Computed values

crystal, space group, system, functional, remark, result, experiment
Y2HfO3, I4/mmm, -, HSE, -, volume 13 Å³ per atom, -
CaMg2WO6, R3, -, GGA-PBEsol, -, formation energy -2.7 eV per atom, -
Ba2ErPO6, Fm-3m, +1.6% uniaxial strain along [110], HSE, -, net magnetic moment 0.3 μB per atom, -
LuRhF6, R-3, -, HSE, doubtful: it relaxed to a cell whose proportions differ from the given one's by over 8%, calculated smallest direct gap 4.502 eV; hole mass (harmonic mean over directions) 9.041 m_e; shear modulus (Hill average) 22.37 GPa; Young's modulus (Hill average) 43.12 GPa; elastic constant C11 40.68 GPa; elastic constant C12 -19.51 GPa, -
PtAu2Zn, P4/mmm, -, rMS-RPBEl, -, volume 16 Å³ per atom, -
purple plague (AuAl2), Fm-3m, -, HSE12+SOC, without LO-TO splitting, highest zone-center phonon frequency 264 cm⁻¹, -
Sc2InC, R-3m, -, SevenNet-0 (machine-learned potential), -, volume 19 Å³ per atom, -
NbN, P-62m, -, HISS, -, volume 11 Å³ per atom, NbN (Fm-3m): volume 10.52 Å³/atom (diffraction)
MgHg3SeSTe2, Pm, -, MACE-MPA-0 (machine-learned potential), -, formation energy -0.4 eV per atom, -
In2Ga2SbN5, R3m, -, HSE, doubtful: it includes the strain energy of another functional's geometry, formation energy 0.2 eV per atom, -
cubic perovskite LaFeO3, -, -, MS-PBEl, -, net magnetic moment 0.7 μB per atom, "LaFeO3 (orthorhombic perovskite, Pnma): saturation moment per atom 0.0088 μB (single crystal, in a saturating field, weak ferromagnetic moment of canted antiferromagnet, bulk)"
BeNa2SiSe4, I-4, -, GGA-PBEsol, -, static dielectric constant 10, -
Al3BN2Sb2, Cm, -, PET-OMat-S (machine-learned potential), -, formation energy -0.2 eV per atom, -
Hf3TaPd2Sb6, Fmm2, -, r²SCAN, -, mean distance from Hf to its 9 nearest neighbours 2.972 Å, -
Sc3Ir3Co3AlIn2, Imm2, -, PET-OMat-S (machine-learned potential), -, volume 16 Å³ per atom, -
Ca4Ni, Pm-3m, -, LDA, -, volume 31 Å³ per atom, -
rhombohedral BaTiO3, R3m, -, GGA-PBEsol, -, shear modulus (Hill average) 59.82 GPa; Young's modulus (Hill average) 154.6 GPa; elastic constant C11 267.4 GPa; elastic constant C12 79.47 GPa; elastic constant C13 43.41 GPa, "BaTiO3 (P4mm): shear modulus 38 GPa (ceramic, 298 K, about 99% dense, ultrasonic), Young's modulus 113 GPa (piezoelectric ceramic)"
In3AlSb2As2, C2, external pressure of 0.5 GPa, HSE, -, calculated band gap 0.8 eV, -
Ti2ZnGa3, R-3m, -, GGA-PBEsol, -, lowest optical phonon at the zone centre (negative if imaginary) 45.78 cm⁻¹; resistivity from phonons at 300 K (in the basal plane) 31.89 μΩ cm; resistivity from phonons at 300 K (along c) 35.74 μΩ cm; electron-phonon coupling constant λ 0.158; electrons' mean free path at 300 K 6.364 nm, -
Ba3Sc4O9, R-3, -, GGA-PBEsol, -, lowest optical phonon at the zone centre (negative if imaginary) 52.59 cm⁻¹; mean electronic relative permittivity 4.757; long-wavelength refractive index (mean over directions) 2.181; birefringence (extraordinary less ordinary index) 0.062, -
ordered Sn0.5Ge1.5C, P3m1, external pressure of 5 GPa, PET-MAD-S 1.6 (machine-learned potential), -, volume 16 Å³ per atom, -
Ba2HfS2Se2, I4/mmm, -, GGA-PBEsol, doubtful, mean electron effective mass 0.24 electron masses, -
Pd5CdAs, P4/mmm, lattice parameters set to Pd5InAs values, HISS, -, density of states within about 0.2 eV of the Fermi level 0.237 states/eV per atom, -
InGa3AsBi3, Amm2, -0.5% biaxial strain in the (001) plane, r2SCAN+rVV10, -, "energy relative to the unstrained cell 0.318 meV/atom; mean in-plane stress, positive in tension -0.348 GPa", -
IrB4, R-3m, -, MACE-MPA-0 (machine-learned potential), doubtful: it relaxed to a cell whose proportions differ from the given one's by over 8%, elastic constant C44 126.0 GPa; Poisson's ratio (Hill average) 0.307; longitudinal speed of sound in a polycrystal 7.165 km/s; transverse speed of sound in a polycrystal 3.782 km/s; elastic Debye temperature 622.1 K, -
LiAlSe2, P-3m1, -, HSE, -, calculated smallest direct gap 3.400 eV; hole mass (harmonic mean over directions) 0.456 m_e, "LiAlSe2 (Pna21): band gap 3.6 eV (powder, optical band gap)"
ZrPdSn, F-43m, under biaxial strain of -1% in the (111) plane, PBEsol on HSE06 bands+SOC, -, "electron mobility at 300 K (mean over directions) 252.4 cm²/(V s); electron mobility at 300 K (in the strained plane, on average) 248.4 cm²/(V s); electron mobility at 300 K (normal to the strained plane) 260.4 cm²/(V s); hole mobility at 300 K (mean over directions) 158.0 cm²/(V s); hole mobility at 300 K (in the strained plane, on average) 195.2 cm²/(V s); hole mobility at 300 K (normal to the strained plane) 83.56 cm²/(V s)", -
ZrPd2O6, P-31m, "ε_[1-100] = +1%, uniaxial", r²SCAN, -, "energy relative to the unstrained cell 0.771 meV/atom; uniaxial stress, positive in tension 2.201 GPa", -
In3GaP2Sb2, Pmm2, -, PET-MAD-S 1.6 (machine-learned potential), -, volume 29 Å³ per atom, -
Mg2Pb3S5, R-3m, -, GGA-PBEsol, -, lowest optical phonon at the zone centre (negative if imaginary) 39.44 cm⁻¹, -
Sc2InYN4, P2/m, -, GGA-PBEsol, -, formation energy -1.4 eV per atom, -
MnS, I-4m2, -, r²SCAN, -, volume 21 Å³ per atom, MnS (F-43m): volume 21.95 Å³/atom (diffraction)